First-principles data

tetragonal ScSi2 [I41/amd, no. 141]; DFT (PBEsol); density of states within about 0.2 eV of the Fermi level: 0.401 states/eV per atom
rhombohedral Pd3Cu2 [R-3m, no. 166]; r2SCAN meta-GGA; volume: 13.7 Å³/atom
tetragonal Zr2CoAu3 [P4mm, no. 99], on the lattice of Zr2PdAu3; PBEsol+DMFT; largest lasting moment of a d shell in the paramagnet: 0.709 μB; largest instantaneous moment of a d shell: 1.529 μB; mass enhancement of the quasiparticles: 2.179
rhombohedral Ga2Al2BP5 [R3m, no. 160]; r²SCAN0; theoretical band gap: 2.58 eV
monoclinic Ir7Ni3 [C2/m, no. 12], +2.25% biaxial strain in the (001) plane, other dimensions held; DFT (PBEsol); mean distance to the nearest neighbour: 2.637 Å; shortest distance from Ir to its first shell of neighbours: 2.633 Å; longest distance from Ir to its first shell of neighbours: 2.735 Å
orthorhombic InAl3P3Sb [Pmm2, no. 25], -1% uniaxial strain along [001]; HSE06@PBE; theoretical smallest direct gap: 1.575 eV
orthorhombic Cs2Ag2HfS4 [C222, no. 21]; r2SCAN meta-GGA; hole mass (harmonic mean over directions): 0.908 m_e
cubic HfFe2Al [Fm-3m, no. 225], +2% uniaxial strain along [110]; HSE06 hybrid DFT; density of states within about 0.2 eV of the Fermi level: 0.097 states/eV per atom; spin polarisation near the Fermi level: -97.66 %; largest spin moment on one atom: 0.732 μB
trigonal In4B2P3As3 [P3m1, no. 156]; PET-OMAD-S (machine-learned potential); volume: 21.8 Å³/atom
In4GaAsSb4 [Imm2], -1.6% biaxial strain in the (001) plane; HSE06 hybrid DFT; theoretical band gap: 0.22 eV
Ir2RhSe8 [P-1]; DFT (PBEsol); density of states within about 0.4 eV of the Fermi level: 0.357 states/eV per atom
monoclinic Sr2GeO2Te2 [C2/m, no. 12], at 6 GPa; DFT (PBEsol); volume: 20.5 Å³/atom
monoclinic Y2ScAlN4 [C2/m, no. 12]; DFT (PBEsol); volume: 12.1 Å³/atom
δ3-MoN, at 15 GPa; LDA (VWN); density of states within about 0.4 eV of the Fermi level: 0.388 states/eV per atom
orthorhombic LaCo [Cmcm, no. 63]; MACE-MPA-0 (machine-learned potential); formation energy: -0.08 eV/atom
tetragonal MnIr8 [I4/mmm, no. 139]; DFT (PBEsol); elastic constant C13: 237.3 GPa; elastic constant C33: 587.5 GPa; elastic constant C44: 276.7 GPa; largest spin moment on one atom: 2.125 μB; Poisson's ratio (Hill average): 0.232; longitudinal speed of sound in a polycrystal: 5.580 km/s
tetragonal Ru3Ni3GeSi5 [P4mm, no. 99]; HSEsol; volume: 12.1 Å³/atom
monoclinic NbSn2PtS8 [P2/m, no. 10]; rev-vdW-DF2; volume: 21.3 Å³/atom
Ti3Ru [Immm]; r2SCAN meta-GGA; volume: 15.7 Å³/atom
trigonal Pb3SrTa2S9 [P-3m1, no. 164]; DFT (PBEsol); volume: 26.6 Å³/atom
monoclinic Sc4AsSe4 [C2/m, no. 12]; TPSS (remark: doubtful: it includes the strain energy of another functional's geometry); formation energy: -1.76 eV/atom
monoclinic C6H10F6N2Si [P2/c, no. 13], at 8 GPa; HSE06+D3; volume: 7.5 Å³/atom; vs experimental value: C6H10F6N2Si (P2/c) at ambient pressure: volume 9.40 Å³/atom (100 K, diffraction)
tetragonal Tl2MgH4 [I4/mmm, no. 139]; DFT-LDA; volume: 13.6 Å³/atom
rhombohedral CrBiSe2 [R-3m, no. 166], on the lattice of CrBiS2; DFT (PBEsol); net magnetic moment: 0.00 μB/atom
monoclinic InAg2Sb [P21/m, no. 11]; PET-OMat-S (machine-learned potential); formation energy: 0.03 eV/atom
tetragonal Pb2RuTaO6 [P4/mmm, no. 123], +2% biaxial strain in the (110) plane; r²SCAN+SOC; theoretical band gap: 0.00 eV
ZrRuFeSi [F-43m]; DFT (PBEsol); Poisson's ratio (Hill average): 0.303; longitudinal speed of sound in a polycrystal: 6.608 km/s; transverse speed of sound in a polycrystal: 3.512 km/s; elastic Debye temperature: 488.8 K
rhombohedral SnSb3 [R-3m, no. 166]; PET-MAD-S 1.6 (machine-learned potential); formation energy: 0.01 eV/atom
cubic Rb2PdH6 [Fm-3m, no. 225], +1% biaxial strain in the (001) plane; vdW-DF-C09 (remark: doubtful); mean electron effective mass: 0.87 m_e
tetragonal Rb2MoOCl5 [I4mm, no. 107], +2% biaxial strain in the (110) plane, other dimensions held; OFR2 (remark: doubtful); hole mass (harmonic mean over directions): 2.499 m_e
Hf5Sb [Cmmm], at 0.5 GPa; DFT (PBEsol); volume: 21.0 Å³/atom
rhombohedral ZrTi3Se8 [R-3m, no. 166]; r²SCAN+D3(BJ); bulk modulus: 36 GPa